First-principles data

[GGA-PBEsol] intermetallic PdAu (R-3m), Ag(Au) defect, +0.8% biaxial strain in the (0001) plane (cubic {111}), 12.5% Ag substitution: unit-cell edge length a = 2.840 Å, lattice parameter c = 13.60 Å, mean dopant–neighbour distance over the 12 closest atoms = 2.818 Å, volumetric strain based on volume per atom = -0.112 %
[GGA-PBEsol] ordered TiW0.5Mo0.5Si2 (Pmm2), Pb(Ti) defect (next to 6 Si, 2 Ti and 4 W), 1 of 8 replaced: unit-cell edge length a = 3.054 Å, b-axis lattice constant = 8.017 Å, lattice parameter c = 4.813 Å, mean dopant–neighbour distance over the 12 closest atoms = 2.881 Å, volumetric strain based on volume per atom = 2.829 %
[r²SCAN] 4H-Ge: unit-cell edge length a = 4.004 Å, lattice parameter c = 13.14 Å, ρ_calc = 5.289 g/cm³, mean nearest-neighbour distance = 2.452 Å, shortest distance between non-H atoms = 2.450 Å; vs experiment: a = 3.99, c = 13.107 Å (4-layer polytype, powder X-ray diffraction refinement); Ge (α, Fd-3m): density = 5.32 g/cm³
[GGA-PBEsol] rubidium yttrium cadmium nitride RbYCdN2 (Pmm2): unit-cell edge length a = 4.163 Å, b-axis lattice constant = 4.165 Å, lattice parameter c = 6.605 Å
[GGA-PBE] lithium aluminum oxide LiAlO2 (P41212), Na(Li) defect, 1 of 8 replaced: unit-cell edge length a = 5.260 Å, lattice parameter c = 6.409 Å, mean dopant–neighbour distance over the 4 closest atoms = 2.223 Å, volumetric strain based on volume per atom = 2.906 %
[PBE+D3(BJ)] ordered In0.5Ga0.5Se (R3m), Pb(Ga) defect, ε_biaxial = +2%, strain plane (0001) in the ordered-cell basis, Pb doping level 14.3%: unit-cell edge length a = 3.971 Å, lattice parameter c = 24.33 Å, mean dopant–neighbour distance over the 4 closest atoms = 2.872 Å, volumetric strain based on volume per atom = 1.404 %
[GGA-PBEsol] In3Al2Sb5 (Cm): unit-cell edge length a = 7.794 Å, b-axis lattice constant = 4.526 Å, lattice parameter c = 18.56 Å, ρ_calc = 5.159 g/cm³, mean nearest-neighbour distance = 2.733 Å, mean In–neighbor distance (4 nearest neighbors) = 2.796 Å
[GGA-PBEsol] B2 FeCo (Pm-3m), Mn substituting for Fe, 1 in 16: unit-cell edge length a = 2.801 Å, mean dopant–neighbour distance over the 8 closest atoms = 2.441 Å, volumetric strain based on volume per atom = 0.230 %
[GGA-PBEsol] SnSi3O8 (Cmmm), As substituting for O (next to 3 Si), 1 in 32: unit-cell edge length a = 6.076 Å, b-axis lattice constant = 6.475 Å, lattice parameter c = 5.701 Å, mean dopant–neighbour distance over the 3 closest atoms = 2.216 Å, volumetric strain based on volume per atom = 5.221 %
[GGA-PBE] B2NP (R3m): unit-cell edge length a = 2.914 Å, lattice parameter c = 14.47 Å, ρ_calc = 3.118 g/cm³, mean nearest-neighbour distance = 1.694 Å, minimum interatomic distance = 1.584 Å
[r²SCAN] platinum palladium silicide PtPdSi2 (Pmc21): unit-cell edge length a = 3.533 Å, b-axis lattice constant = 6.046 Å, lattice parameter c = 5.600 Å, ρ_calc = 9.931 g/cm³, mean nearest-neighbour distance = 2.429 Å, minimum interatomic distance = 2.409 Å
[GGA-PBE] B20 CoSi: unit-cell edge length a = 4.441 Å; vs experiment: a = 4.447 Å (FeSi type (B20), X-ray diffraction)
[GGA-PBE] molybdenum phosphide MoP (P3m1), -0.8% biaxial strain in the (0001) plane: unit-cell edge length a = 3.215 Å, lattice parameter c = 3.211 Å
[GGA-PBEsol] lanthanum iron cobalt silicide La2FeCoSi2 (P-4m2), Au(Co) defect, 1 of 4 replaced: unit-cell edge length a = 3.994 Å, lattice parameter c = 7.285 Å, mean dopant–neighbour distance over the 4 closest atoms = 2.493 Å, volumetric strain based on volume per atom = 1.592 %
[r²SCAN] intermetallic Rh2Bi (Fm-3m): unit-cell edge length a = 6.166 Å
[GGA-PBEsol] ordered InP0.5As0.5 (P3m1): unit-cell edge length a = 4.219 Å, lattice parameter c = 6.932 Å
[GGA-PBE] iron platinum silicide Fe6PtSi (P4/mmm): unit-cell edge length a = 3.760 Å, lattice parameter c = 6.853 Å, ρ_calc = 9.567 g/cm³, mean nearest-neighbour distance = 2.510 Å, mean Si–neighbor distance (12 nearest neighbors) = 2.536 Å
[GGA-PBE] wurtzite AlP (P63mc): unit-cell edge length a = 3.886 Å, lattice parameter c = 6.380 Å, ρ_calc = 2.307 g/cm³, mean nearest-neighbour distance = 2.381 Å, minimum interatomic distance = 2.381 Å; vs experiment: AlP (cubic, F-43m): density = 2.4 g/cm³ (300 K)
[GGA-PBE] Ti3Cr2N5 (R-3m), C substituting for N (next to 6 Ti), 20% C (remark: not the ground state): unit-cell edge length a = 3.006 Å, lattice parameter c = 36.16 Å, mean dopant–neighbour distance over the 6 closest atoms = 2.127 Å, volumetric strain based on volume per atom = 1.352 %
[GGA-PBEsol] cobalt phosphide CoP3 (Im-3), Ru(Co) defect, 1 of 8 replaced: unit-cell edge length a = 7.686 Å, mean dopant–neighbour distance over the 6 closest atoms = 2.288 Å, volumetric strain based on volume per atom = 1.870 %
[GGA-PBEsol] lithium carbide LiC (Immm): unit-cell edge length a = 3.598 Å, b-axis lattice constant = 4.838 Å; vs experiment: a = 3.656, b = 4.834, c = 5.442 Å (single crystal, powder X-ray diffraction, on the paper's own axes)
[GGA-PBEsol] NaAg2Br2I (P3m1): unit-cell edge length a = 4.210 Å, lattice parameter c = 9.976 Å
[r²SCAN+D3(BJ)] NbOI2 (C2): unit-cell edge length a = 15.40 Å, b-axis lattice constant = 3.903 Å, lattice parameter c = 7.530 Å, ρ_calc = 5.520 g/cm³, mean nearest-neighbour distance = 2.332 Å, β angle of the conventional unit cell = 105.4 deg; vs experiment: a = 15.113, b = 3.939, c = 7.528 Å (single crystal, 296 K, single-crystal X-ray diffraction, on the paper's own axes)
[r²SCAN] NbSi2 (P3112), Ta substituting for Nb, 1 in 9: unit-cell edge length a = 4.791 Å, lattice parameter c = 6.576 Å, mean dopant–neighbour distance over the 10 closest atoms = 2.706 Å, volumetric strain based on volume per atom = -0.082 %
[GGA-PBE] ordered Ta0.5Nb0.5Al3 (C2/m): unit-cell edge length a = 9.424 Å, b-axis lattice constant = 3.854 Å, lattice parameter c = 7.709 Å, β angle of the conventional unit cell = 114.1 deg
[GGA-PBEsol] molybdenum indium telluride Mo3InTe3 (P63/m), Pb(In) defect, 1 of 4 replaced: unit-cell edge length a = 9.282 Å, lattice parameter c = 4.553 Å, mean dopant–neighbour distance over the 9 closest atoms = 3.451 Å, volumetric strain based on volume per atom = -1.058 %
[PBE+D3(BJ)] tantalum telluride TaTe2 (P63/mmc): unit-cell edge length a = 3.639 Å, lattice parameter c = 13.11 Å
[r²SCAN] intermetallic Nb2CrCo3 (P63/mmc), Zn(Cr) defect, x_Zn = 25%: unit-cell edge length a = 4.821 Å, lattice parameter c = 7.582 Å, mean dopant–neighbour distance over the 6 closest atoms = 2.418 Å, volumetric strain based on volume per atom = 0.495 %
[GGA-PBEsol] zinc tin antimonide ZnSnSb2, film, in (001) orientation,, thickness t ≈ 14 Å: unit-cell edge length a = 4.528 Å, mean nearest-neighbour distance = 2.872 Å, distance between the outermost atomic planes = 13.44 Å
[GGA-PBEsol] Cs2TiCl4Br2 (Imm2): unit-cell edge length a = 7.314 Å, b-axis lattice constant = 10.42 Å, lattice parameter c = 7.279 Å, ρ_calc = 3.685 g/cm³, mean nearest-neighbour distance = 2.667 Å, minimum interatomic distance = 2.327 Å
[GGA-PBEsol] ordered Zr0.25Ti0.75Si (Pm), Al(Si) defect (site 1 of 4), x_Al = 3.12%: unit-cell edge length a = 5.064 Å, b-axis lattice constant = 3.665 Å, lattice parameter c = 6.602 Å, mean dopant–neighbour distance over the 9 closest atoms = 2.642 Å, volumetric strain based on volume per atom = 0.399 %
[GGA-PBE] tantalum oxide Ta2O5 (Cmmm), Ti(Ta) defect, 1 of 8 replaced: unit-cell edge length a = 3.862 Å, b-axis lattice constant = 13.09 Å, lattice parameter c = 3.879 Å, mean dopant–neighbour distance over the 6 closest atoms = 1.999 Å, volumetric strain based on volume per atom = -0.661 %